First-principles data

Task: estimate the DFT (LDA) result for InGaSe2Te [#160] (remark: doubtful: it includes the strain energy of another functional's geometry).
Answer: E_f -0.35 eV/atom

Q: What does WC give for α-GeTe (-2.4% biaxial (0001) strain at constant perpendicular cell length) (remark: doubtful: the gap is so narrow that the bands may be crossed or inverted)?
A: The theoretical Eg is 0.05 eV.
Measurements on unstrained GeTe (R3m) find an optical gap of 0.8 eV (crystalline, approximate absorption edge, probably Burstein-shifted above the true gap).

Q: What does RPBE give for Sn2C3Si3 [#156]?
A: The V/N is 16.0 Å³/atom.

Q: What does AM05+U give for BaEuTi2O6 [#121]?
A: The maximum atom-resolved spin moment is 6.725 μB.

Q: What does DFT (r2SCAN) give for PbSnGe2 [#115]?
A: The average DOS within approximately ±0.2 eV of the Fermi level is 0.069 states/eV per atom.

Task: estimate the hybrid DFT (HSE06) result for Sn4S2TeSe [#6] (pressure: 1.5 GPa).
Answer: theoretical Eg 0.52 eV

Task: estimate the DFT (PBEsol) result for Li2SbNbO6 [#123].
Answer: average electron effective mass 0.27 m_e

Task: estimate the MACE-MPA-0+D3(BJ) (machine-learned potential) result for t-Se (+3% (0001) biaxial strain).
Answer: strain energy per atom 3.877 meV atom⁻¹ and average in-plane normal stress (+ tensile, − compressive) 0.705 GPa

Q: What does DFT (PBEsol) give for 3C-SiC (+1% biaxial (111) strain at constant perpendicular cell length)?
A: The lowest zone-center optical phonon frequency (negative if imaginary) is 765.0 1/cm.

Q: What does GLLB-SC give for an ultrathin sheet of WMoTe4 (uniaxially strained by +1.5% along a shortest lattice vector)?
A: The average electron effective mass is 0.39 m_e.

Q: What does PET-OMat-S+D3(BJ) (machine-learned potential) give for BiSb3Te6 [#6]?
A: The V/N is 32.5 Å³/atom.

Task: estimate the PBE+D3(BJ) result for MoSTe [#160].
Answer: E_f -0.59 eV/atom

Task: estimate the DFT (PBEsol) result for Al2PAs [#160] (-2.4% (0001) biaxial strain) (remark: without LO-TO splitting).
Answer: highest optical phonon frequency at Γ 434 1/cm

Q: What does DFT (PBEsol) give for ZrHf3O8 [C222] (+1% biaxial strain in the (010) plane)?
A: The maximum first-shell O–neighbour separation r_max is 2.133 Å and the strain perpendicular to the (010) plane is -1.237 %.

Q: What does DFT (r2SCAN) give for Ni3Pt [#221] (in the Ni3Fe lattice) (remark: doubtful)?
A: The total magnetic moment per atom is 0.65 μB per atom.
As measured, unstrained Ni3Pt (Cu3Au type, Pm-3m) has a saturation moment per atom of 0.415 μB (0 K, ordered state).

Q: What does DFT (LDA) give for MgYGaSnN4 [#6]?
A: The theoretical Eg is 1.00 eV.

Q: What does PET-OMat-S (machine-learned potential) give for spinel ZnCr2S4 [#227]?
A: The E_f is -0.78 eV/atom.

Q: What does HSE06@PBE give for rhombohedral KAsF6 (uniaxially strained by +1.5% along [11-20])?
A: The theoretical lowest direct band-gap energy E_dir is 7.263 eV.

Q: What does MACE-MPA-0+D3(BJ) (machine-learned potential) give for Cd3Br4Cl2 [#2] (-1.2% (100) biaxial strain)?
A: The V/N is 27.1 Å³/atom.

Q: What does DFT (PBE) give for PtSSe [#12] (remark: doubtful)?
A: The average DOS within approximately ±0.2 eV of the Fermi level is 0.144 states/eV per atom.

Task: estimate the TPSS result for D023 ZrAl3 [#139].
Answer: average DOS within approximately ±0.2 eV of the Fermi level 0.267 states/eV per atom

Q: What does DFT (PBEsol) give for In2CuO4 [#139]?
A: The crystal density is 7.389 g/cm^3, the average distance from each atom to its closest neighbor is 2.060 Å, the a-axis length is 3.793 Å, the c is 11.16 Å and the average In-site bond length (8 nearest neighbors) is 2.368 Å.
Experiment gives it a = 3.957, c = 12.08 Å (diffraction).

Task: estimate the DFT (PBEsol) result for In5Sb4Bi [#160].
Answer: a-axis length 4.644 Å, c 56.73 Å, crystal density 5.973 g/cm^3, average distance from each atom to its closest neighbor 2.832 Å, minimum distance from Sb to its nearest neighbors 2.824 Å and maximum first-shell Sb–neighbour separation r_max 2.835 Å

Task: estimate the DFT (LDA) result for InGa7N8 [#156].
Answer: V/N 11.6 Å³/atom

Q: What does DFT (PBE) give for AlGa3Sb3As [#8]?
A: The E_f is -0.22 eV/atom.

Q: What does DFT (PBE) give for Ti2WRu3 [#65] (uniaxially strained by -1.5% along [100])?
A: The V/N is 14.7 Å³/atom.

Q: What does DFT (PBE) give for wurtzite AlSb [P63mc] (-1% biaxial strain in the (10-10) plane) (remark: doubtful)?
A: The static k value is 12.9.
As measured, unstrained AlSb (F-43m) has a static permittivity of 12.04.

Task: estimate the DFT (PBEsol) result for Pb2ZrNbO6 [R3m].
Answer: crystal density 8.333 g/cm^3, average distance from each atom to its closest neighbor 2.130 Å, a-axis length 5.777 Å, c 14.37 Å and shortest Pb–X distance (X any atom) 2.577 Å

Task: estimate the PET-OMat-S (machine-learned potential) result for NbSiC2 [#156] (+0.8% (0001) biaxial strain).
Answer: strain energy per atom 1.733 meV atom⁻¹ and average in-plane normal stress (+ tensile, − compressive) 2.690 GPa

Q: What does rev-vdW-DF2 give for fluorite CdF2 [Fm-3m]?
A: The V/N is 13.5 Å³/atom.
When it is measured, the volume is 13.03 Å³/atom (diffraction).

Task: estimate the non-SCC DFTB (tight binding) result for beta-Si3N4 (P63/m before relaxation).
Answer: energy relative to the I-43d phase -18.68 meV atom⁻¹

Q: What does DFT (PBEsol) give for MgCdZnO3 [#156] (+1% biaxial (0001) strain at constant perpendicular cell length)?
A: The average distance from each atom to its closest neighbor is 2.023 Å, the minimum distance from Mg to its nearest neighbors is 1.976 Å and the maximum first-shell Mg–neighbour separation r_max is 2.033 Å.